crystal & symmetry & system & functional & remark & result & measured \\
\hline
MoCrNi & Imma & - & DFT-r2SCAN & - & electronic DOS in a window of about ±0.4 eV centered on the Fermi energy 1.111 states/eV per atom & - \\
LiCu3 & I4/mmm & - & DFT (LDA) & doubtful: it includes the strain energy of another functional's geometry & E_f -0.02 eV per atom & - \\
LaYMgGa & P4mm & - & DFT-r2SCAN & - & electronic DOS in a window of about ±0.4 eV centered on the Fermi energy 0.712 states/eV per atom & - \\
hexagonal Ni3Sn & - & - & DFT-PBEsol & - & E_f -0.24 eV per atom & formation enthalpy -24.6 kcal/mol (MgCd3 type, 298 K) \\
MgTiIrZn & F-43m & - & DFT-HSE06 & - & cell volume per atom 15.1 Å³/atom & - \\
Sc2AlGaN4 & Pm & 2/2 superlattice & r2SCANh & - & theoretical bandgap energy 3.78 eV & - \\
TiGeO4 & Cmmm & 1/1 superlattice & DFT-HSE06 & - & cell volume per atom 9.8 Å³/atom & - \\
Sr2Cu2AlGaN2 & P21/m & 2 + 2 superlattice & DFT-PBEsol & - & cell volume per atom 16.9 Å³/atom & - \\
Ru2Al3 & I4/mmm & - & PBEsol+DMFT & - & max. long-lived d moment (PM state) 0.045 μ_B; largest instantaneous d-shell moment m_inst 1.364 μ_B; quasiparticle mass enhancement 1.079 & - \\
Ba2Sr2SbBiO & I4mm & 1/1 superlattice & DFT-r2SCAN & - & cell volume per atom 35.0 Å³/atom & - \\
MnCu2Ag2ZnAl2 & P4/mmm & 2/2 superlattice & PET-OMat-S (machine-learned potential) & - & E_f -0.08 eV per atom & - \\
EuFCl & P4/nmm & - & HSEsol & - & theoretical bandgap energy 2.47 eV & - \\
WCr2 & Fd-3m & - & DFT-r2SCAN & - & electronic DOS in a window of about ±0.4 eV centered on the Fermi energy 1.210 states/eV per atom & - \\
Al2Ga2Se3STe2 & Pm & 2/2 superlattice & DFT-PBEsol & - & electron band mass 0.38 m_e & - \\
MnRuAs4 & P2/m & - & DFT-r2SCAN & - & E_f -0.34 eV per atom & - \\
NbWGa & I4mm & - & DFT-r2SCAN & - & E_f -0.09 eV per atom & - \\
HfGaSn2 & I4/mmm & - & DFT-r2SCAN & - & electronic DOS in a window of about ±0.4 eV centered on the Fermi energy 0.557 states/eV per atom & - \\
NpO2F2 & - & sheet & LDA+U & - & largest atomic spin magnetic moment 1.132 μ_B & - \\
Nb2Cd3Ir3 & R-3m & 1/1 superlattice & PET-OMat-S (machine-learned potential) & - & cell volume per atom 17.2 Å³/atom & - \\
EuAuAs & P63/mmc & - & DFT-r2SCAN & - & magnetic moment per atom 2.33 μB per atom & saturation moment per atom 2.4 μB (in a saturating field, in the basal plane, 1.7 K, magnetisation isotherm) \\
bcc titanium & - & - & MS-B86bl & - & theoretical bandgap energy 0.00 eV & band gap 0 eV (β (bcc), metallic, no gap) \\
SrCdBiH & P4/nmm & - & r2SCAN+D4 & - & cell volume per atom 24.0 Å³/atom & - \\
Ti4CdAu & P4/mmm & 1/1 superlattice & DFT-r2SCAN & - & theoretical bandgap energy 0.00 eV & - \\
Cr4BC & P4/nbm & 1/1 superlattice & mBEEF & doubtful: it includes the strain energy of another functional's geometry & E_f 0.08 eV per atom & - \\
BaPbBr & R-3m & - & PBEsol+D3 & - & theoretical bandgap energy 0.00 eV & - \\
CoAuCuIn & P42/mmc & - & DFT-r2SCAN & not the ground state; doubtful & electronic DOS in a window of about ±0.4 eV centered on the Fermi energy 0.690 states/eV per atom & - \\
AlGaTe2 & P4/mmm & 1/1 superlattice & DFT-PBEsol & - & electronic DOS in a window of about ±0.4 eV centered on the Fermi energy 0.388 states/eV per atom; G_VRH 25.73 GPa; modulus of elasticity (Hill average) 67.30 GPa; Hill-averaged Poisson ratio 0.308; vL (polycrystal) 3.927 km s⁻¹; polycrystalline transverse sound velocity 2.070 km s⁻¹ & - \\
indium(I) bromide & Fm-3m & - & DFT-PBEsol & - & electron band mass 0.22 m_e & - \\
LuAgTe2 & P-3m1 & - & DFT-r2SCAN & - & E_f -1.00 eV per atom & - \\
ZrPdPtSiGe & C222 & 2/2 superlattice & DFT-r2SCAN & - & E_f -0.73 eV per atom & - \\
BaAg2ZnGe & Imm2 & - & PET-OMat-S (machine-learned potential) & doubtful: it relaxed to a cell whose proportions differ from the given one's by over 8% & Debye characteristic temperature from elastic data 170.8 K & - \\
Hf2CSe & R3m & - & MACE-MPA-0 (machine-learned potential) & - & E_f -1.17 eV per atom & - \\